AM05 predicts that AgAlS2 (space group P3m1, trigonal) has an average volume per atom of 18 Å^3/atom. Experiment gives AgAlS2 (P3m1) a volume of 18.14 Å³/atom (diffraction).

r2SCAN+D3(BJ) gives Hf2SnS4Se2 (space group Cm) (remark: doubtful) a harmonic mean of the directional hole effective masses of 1.077 m0.

DFT (r2SCAN) predicts that InBPAs (space group Pmm2, orthorhombic) has a lowest zone-centre optic mode frequency (negative when imaginary) of 30.52 cm⁻¹.

DFT (PBEsol) predicts that BaScSb (space group P4/nmm, tetragonal) (remark: without LO-TO splitting) has a highest-frequency Γ mode without LO–TO splitting of 226 cm⁻¹.